Computed values

1. Fe3Ge (Pm-3m): PET-OMat-S (machine-learned potential) mean atomic volume 12.0 Å³/atom [experiment: Fe3Ge (P63/mmc): volume = 12.21 Å³/atom (diffraction)]
2. rhombohedral La2CCl (R-3m): SevenNet-l3i5 (machine-learned potential) mean atomic volume 23.7 Å³/atom [experiment: volume = 23.54 Å³/atom (diffraction)]
3. LiBa2LaTi4O12 (I4/mmm): DFT (LDA) (remark: doubtful) harmonic mean of the directional hole effective masses 2.436 m₀
4. TiSiO4 (P2), -1.2% uniaxial strain along [010]: SCAN conduction-band effective mass 1.83 m₀
5. trigonal SnTiS3Se (P3m1), +2.4% biaxial strain in the (0001) plane: LDA (VWN) (remark: doubtful: the gap is so narrow that the bands may be crossed or inverted) computed minimum direct band gap 0.247 eV
6. trigonal CaBaSi4 (P-3m1): r2SCAN+rVV10 mean atomic volume 23.1 Å³/atom
7. rhombohedral SnMgN2 (R3m): BLYP wavenumber of the lowest-lying optical phonon at the Brillouin zone centre (negative if imaginary) 120.8 cm^-1
8. triclinic ZrEuGeO5 (P-1): PBE+U mean atomic volume 14.6 Å³/atom
9. triclinic Cu2MnLiF7 (P-1): PBE+U computed gap between occupied and unoccupied bands at the sampled k-points (may overestimate the band gap, reported as 0 below 0.1 eV) 0.27 eV
10. LaLu2ScO6 (P3m1): LDA (VWN) (remark: doubtful) harmonic mean of the directional hole effective masses 1.384 m₀
11. rhombohedral MoNbS2Se2 (R3m): GFN1-xTB (tight binding) C33 99.23 GPa, C44 4.76 GPa, Poisson's ratio (Voigt–Reuss–Hill average) 0.337
12. tetragonal VBiLi2O6 (P4/m), on the lattice of Li2BiNbO6: WC (remark: doubtful) electronic DOS in a window of about ±0.2 eV centered on the Fermi energy 0.207 states/eV per atom
13. orthorhombic TiHfO4 (Pmc21), -0.75% biaxial strain in the (100) plane: DFT (PBEsol) harmonic mean of the directional hole effective masses 3.947 m₀, strain energy per atom 0.468 meV per atom, average in-plane stress (σxx + σyy)/2 (tensile > 0) -0.529 GPa
14. orthorhombic Ti2WHfO8 (Cmmm), -3% uniaxial strain along [100]: DFT (r2SCAN) electronic DOS in a window of about ±0.4 eV centered on the Fermi energy 0.307 states/eV per atom, degree of spin polarisation around EF 73.05 %, highest spin magnetic moment among all atomic sites 0.558 Bohr magnetons, strain energy per atom 15.70 meV per atom, uniaxial tensile stress (negative in compression) -15.29 GPa
15. orthorhombic NbFePb2O6 (Pmm2), spins alternating (100) planes: DFT (r2SCAN) highest spin magnetic moment among all atomic sites 4.009 Bohr magnetons [experiment: PbFe0.5Nb0.5O3 (alloy, rhombohedral perovskite, R3): ordered moment = 2.55 μB (polycrystal, for Fe, 4.2 K, neutron diffraction)]
16. MnAs (Pnma): DFT (PBEsol) electronic DOS in a window of about ±0.2 eV centered on the Fermi energy 0.533 states/eV per atom, degree of spin polarisation around EF -44.21 %, highest spin magnetic moment among all atomic sites 1.668 Bohr magnetons [experiment: MnAs (NiAs type, P63/mmc): ordered moment = 3.4 μB (for Mn)]
17. orthorhombic AuLiO (Cmme): revPBE ΔHf -0.86 eV/atom
18. hexagonal TlMn3Te3 (P63/m): SevenNet-l3i5 (machine-learned potential) Hill shear modulus 11.10 GPa, VRH Young's modulus 29.69 GPa, C11 43.23 GPa, C12 30.83 GPa, C13 12.79 GPa, C33 75.41 GPa
19. monoclinic Al2Mg3N4 (C2/c), -1.2% uniaxial strain along [100]: DFT (r2SCAN) conduction-band effective mass 0.29 m₀
20. orthorhombic ZrGe2SiO8 (Amm2): DFT (PBE) mean atomic volume 10.3 Å³/atom
21. orthorhombic W2GeSiTe8 (Pmmm): PET-OMAD-S (machine-learned potential) (remark: without LO-TO splitting) highest phonon wavenumber at q = 0 (without LO–TO splitting) 261 cm^-1
22. 2H-SnS2, at 6 GPa: hybrid DFT (HSE06) computed minimum direct band gap 2.223 eV [experiment: SnS2 (P-3m1) at ambient pressure: smallest direct gap = 2.88 eV (optical measurement)]
23. hexagonal Sn2CuNi (P-6m2): TPSS electronic DOS in a window of about ±0.2 eV centered on the Fermi energy 0.395 states/eV per atom
24. rhombohedral InScN2 (R-3m): PET-OMat-S (machine-learned potential) ΔHf -0.82 eV/atom